First-principles data

According to HSE06, FeLiNO4 (Pnma, no. 62) (remark: not the ground state) has a calculated electronic band gap of 3.74 eV.
According to GW (G0W0@LDA), CsCl (Pm-3m, no. 221) has a calculated electronic band gap of 7.79 eV. Experimentally, CsCl (Pm-3m) has a band gap of 8.3 eV.
According to PBEsol, MoWS3Te (P-6m2, no. 187) has a calculated electronic band gap of 0.00 eV.
According to AM05, In4P3As (Amm2, no. 38) (remark: doubtful: the gap is so narrow that the bands may be crossed or inverted) has a calculated electronic band gap of 0.10 eV.
At the LDA+SOC level, a sheet of WSe2 shows a calculated electronic band gap of 1.30 eV.
According to PBE, NaCsS (P4/nmm, no. 129) has a calculated electronic band gap of 2.42 eV.
According to PBEsol, C40 TaSi2 (P6_422, no. 181) (uniaxial strain ∥ [1-100]: +3%) has a calculated electronic band gap of 0.00 eV. In experiments on unstrained TaSi2 (P6422), the band gap is 0 eV (a metal, no gap).
According to GLLB-SC, HgMg3F8 (Pmmm, no. 47) has a calculated electronic band gap of 5.43 eV.
According to r²SCAN+rVV10, Cr2PBr2I (Pmm2, no. 25) has a calculated electronic band gap of 0.00 eV.
At the HSE06@PBE level, GaAl3O6 (R3, no. 146) shows a calculated electronic band gap of 6.30 eV. Measurements on GaAl3O6 (alloy, R-3c) find a band gap of 7.88 eV (film, XPS energy-loss onset).
According to WC, RuTiBa2O6 (P4/mmm, no. 123) (biaxial ε∥ = -3%, (001) plane) has a calculated electronic band gap of 0.00 eV.
At the AM05 level, Hf2TiSiO8 (Cmm2) (-1% biaxial strain in the (100) plane) shows a calculated electronic band gap of 2.01 eV.
According to HSE06, ilmenite CdSnO3 (R-3) has a calculated electronic band gap of 2.78 eV. Experimentally, CdSnO3 (R-3) has a band gap of 3.07 eV (ilmenite).
According to r2SCAN, Sn2TaS3Se3 (P3m1, no. 156) (at a pressure of 1 GPa) has a calculated electronic band gap of 0.00 eV.
At the LDA level, GaBP2 (P-6m2, no. 187) shows a calculated electronic band gap of 0.68 eV.
According to PBE0, AlGa3Y2N6 (P3m1, no. 156) has a calculated electronic band gap of 2.94 eV.
According to PBE0@PBE, Sn2Ge2SeS2Te (Pm, no. 6) (uniaxial strain ∥ [001]: +1.6%) has a calculated electronic band gap of 1.28 eV.
At the GW (G0W0@PBE) level, ZrHfS2Se2 (Pm, no. 6) shows a calculated electronic band gap of 1.06 eV.
At the HSE06 level, MnSe (Cmc2_1, no. 36) shows a calculated electronic band gap of 3.43 eV. Experimentally, MnSe (NaCl type, Fm-3m) has a band gap of 2.5 eV.
At the HSE06@PBE level, SnMoSi (P3_212, no. 153) (biaxial ε∥ = -2%, (0001) plane) shows a calculated electronic band gap of 0.62 eV.
At the HSE06@PBE level, 9R-BaGeO3 shows a calculated electronic band gap of 3.67 eV.
According to PBE+D3(BJ), β-In2Se3 (R-3m) (-1.5% biaxial strain in the (0001) plane) has a calculated electronic band gap of 0.00 eV. In the lab, unstrained In2Se3 (β, R-3m) shows a band gap of 1.31 eV.
According to PW91, LaCa3Ge8 (P-4m2, no. 115) (biaxial ε∥ = +0.5%, (100) plane) has a calculated electronic band gap of 0.00 eV.
According to LDA, cubic BiK3 (remark: doubtful: the gap is so narrow that the bands may be crossed or inverted) has a calculated electronic band gap of 0.11 eV.